| crystal | space group | system | theory | remark | result | experiment |
|---|---|---|---|---|---|---|
| Pt (platinum) | - | - | GFN1-xTB (tight binding) | - | volume per atom 17.3 Å³/atom | volume 15.08 Å³/atom (diffraction) |
| monoclinic AlB₇N₆P₂ | Pm | pressure: 0.5 GPa | GFN1-xTB (tight binding) | - | DOS within ~0.4 eV of EF 0.164 states/eV per atom | - |
| rhombohedral MgZnO₂ | R3m | ε_biax = +1% in the (0001) plane | rigid-ion Morse (force field) | - | energy relative to the unstrained structure 1.709 meV atom⁻¹; average in-plane stress (σxx + σyy)/2 (tensile > 0) 2.283 GPa | - |
| PtS2 | P63/mmc | - | rVV10 | - | volume per atom 19.2 Å³/atom | PtS2 (P-3m1): volume 18.26 Å³/atom (diffraction) |
| tetragonal Pb₃Zr₂SnO₉ | P4/mmm | pressure: 3 GPa | revTPSS | - | calculated energy gap 2.45 eV | - |
| tetragonal In₃PAs₂ | I4̄m2 | ε_biax = -1.5% in the (001) plane | GFN1-xTB (tight binding) | - | lowest Γ-point phonon frequency excluding acoustic modes (imaginary reported as negative) 19.18 cm-1 | - |
| monoclinic Hf₂TiMoSi₄ | Pm | ε_biax = -1% in the (001) plane | DFT (r2SCAN) | - | DOS within ~0.2 eV of EF 0.450 states/eV per atom; energy relative to the unstrained structure 2.990 meV atom⁻¹; average in-plane stress (σxx + σyy)/2 (tensile > 0) -2.974 GPa | - |
| cubic Ba₂PbOsO₆ | Fm3̄m | pressure: 3 GPa | DFT (PBE) | - | net magnetization 0.20 μB/atom | - |
| monoclinic Pb₂ZrSnSe₆ | Cm | +0.75% shear, axes [100] and [010] | DFT (r2SCAN) | - | effective mass of electrons 0.61 mₑ | - |
| orthorhombic W₃MoSe₈ | Imm2 | ε_biax = +1% in the (001) plane | CHGNet 0.3.0+D3(BJ) (machine-learned potential) | - | volume per atom 20.3 Å³/atom | - |
| 2H-SnS2 | P-3m1 | -2.4% biaxial strain in the (0001) plane | PBE+D3(BJ) | - | unit-cell parameter a 3.579 Å; c-axis length 5.914 Å; density ρ 4.627 g/cm3; mean nearest-neighbour distance 2.559 Å; shortest S–neighbor distance in the first coordination shell 2.559 Å; maximum first-shell S–neighbour separation r_max 2.559 Å | unstrained SnS2 (CdI2 type, P-3m1): a = 3.639, c = 5.884 Å; unstrained SnS2 (P-3m1): density 4.5 g/cm³ (288 to 298 K) |
| rutile tin dioxide | - | - | DFT (PBEsol) | without LO-TO splitting | highest phonon wavenumber at q = 0 (without LO–TO splitting) 733 cm-1 | highest zone-centre phonon 773 cm⁻¹ (rutile (cassiterite), Raman) |
| monoclinic Ge₂Si₅C₅ | Cm | pressure: 8 GPa | MS2 | doubtful: the cells may differ in a second way, such as a distortion that only some of them made, so their differences needn't come from the stated change | DOS within ~0.4 eV of EF 0.241 states/eV per atom | - |
| Heusler TiCo2Sn | Fm-3m | - | DFT (r2SCAN) | - | volume per atom 13.9 Å³/atom | volume 13.96 Å³/atom (diffraction) |
| Pd3Ni4 | R-3m | no spin | DFT (PBEsol) | doubtful | DOS within ~0.4 eV of EF 1.960 states/eV per atom | - |
| orthorhombic Sc₃AlGaN₅ | Imm2 | +2.25% biaxial (010) strain at constant perpendicular cell length | DFT (PBE) | - | calculated direct band gap 1.096 eV | - |
| 2H-WSSe | - | +1.8% shear, axes [0001] and [112̄0] | hybrid DFT (HSE06) | - | calculated direct band gap 2.231 eV | WSSe (alloy, P63/mmc): optical gap 1.77 eV (1 layer, micro-photoluminescence peak) |
| Ru2Cl3Br3 | Amm2 | +1% uniaxial strain along [100] | r²SCAN+rVV10 | - | DOS within ~0.2 eV of EF 0.712 states/eV per atom | - |
| TaVO5 | P21/m | - | PBE+D3(BJ) | doubtful: the cell's symmetry or starting geometry may have kept it from a lower structure | mean nearest-neighbour distance 1.794 Å; maximum first-shell O–neighbour separation r_max 2.112 Å | - |
| Mg2La | Cmcm | - | DFT (r2SCAN) | - | DOS within ~0.4 eV of EF 0.674 states/eV per atom | - |
| GeBi2Te4 | - | sheet | DFT (PBEsol) | without LO-TO splitting | highest phonon wavenumber at q = 0 (without LO–TO splitting) 159 cm-1 | - |
| hexagonal Ag₉InSn₂ | P6̄m2 | - | PET-OMat-S (machine-learned potential) | - | E_f 0.05 eV atom⁻¹ | - |
| cubic Ba₂SnTiO₆ | Fm3̄m | ε_biax = +2% in the (001) plane | rigid-ion Morse (force field) | - | energy relative to the unstrained structure 7.577 meV atom⁻¹; average in-plane stress (σxx + σyy)/2 (tensile > 0) 4.382 GPa | - |
| cubic TiMoRuAu | F4̄3m | pressure: 2 GPa | DFT (PBEsol) | - | DOS within ~0.2 eV of EF 1.289 states/eV per atom; average electron speed at the Fermi level 2.012 10⁵ m/s | - |
| tetragonal HfGeO₄ (hafnium germanate) | P4̄m2 | - | PBE0@PBE | - | calculated energy gap 3.08 eV | - |
| cubic Mg₂AgGe | F4̄3m | - | DFT (r2SCAN) | - | DOS within ~0.2 eV of EF 0.448 states/eV per atom; average electron speed at the Fermi level 8.708 10⁵ m/s | - |
| hexagonal Ru₄GeSi | P6̄m2 | - | PW91 | - | net magnetization 0.26 μB/atom | - |
| rhombohedral GeSi₅N₈ | R3̄m | pressure: 9 GPa | DFT (PBE) | - | calculated direct band gap 2.579 eV | - |
| trigonal In₃P₂As | P3m1 | - | DFT (r2SCAN) | - | E_f -0.38 eV atom⁻¹ | - |
| orthorhombic Cd₂SeSO₈ | Amm2 | +1.6% biaxial (001) strain at constant perpendicular cell length | HSE06@PBE | - | calculated direct band gap 3.943 eV | - |
| TiMoN2 | P63/mmc | +2% biaxial strain in the (0001) plane, other dimensions held | DFT (LDA) | - | DOS within ~0.2 eV of EF 0.450 states/eV per atom; energy relative to the unstrained structure 18.03 meV atom⁻¹; average in-plane stress (σxx + σyy)/2 (tensile > 0) 14.78 GPa | - |
| CsSnBrI₂ perovskite | P4/mmm | - | DFT (r2SCAN) | - | unit-cell parameter a 6.263 Å; c-axis length 5.820 Å; density ρ 4.257 g/cm3; mean nearest-neighbour distance 3.272 Å; shortest I–neighbor distance in the first coordination shell 3.132 Å; maximum first-shell I–neighbour separation r_max 3.132 Å | - |